Simulation summary

formula	space group	case	method	remark	result	measured
(11-20)-oriented PtTe surface	R-3m, rhombohedral	4.0 Å thin film	GGA-PBE	-	calculated Eg 0.00 eV	bulk PtTe (R-3m): band gap 0 eV (a metal, no gap)
NbVC2	P-6m2, hexagonal	nitrogen incorporated on the carbon sublattice, sublattice concentration 1/18	r²SCAN	doubtful	total spin magnetic moment of the cell 10.35 μB	-
(001)-oriented CuMgO2 surface	I4_1/amd, tetragonal	4.5 Å thin film	DFT-LDA	-	work function Φ 5.07 eV	-
(11-20)-oriented CdPbTe2 surface	R-3m, rhombohedral	6.6 Å thin film	GGA-PBEsol	-	specific surface energy 0.44 J m-2	-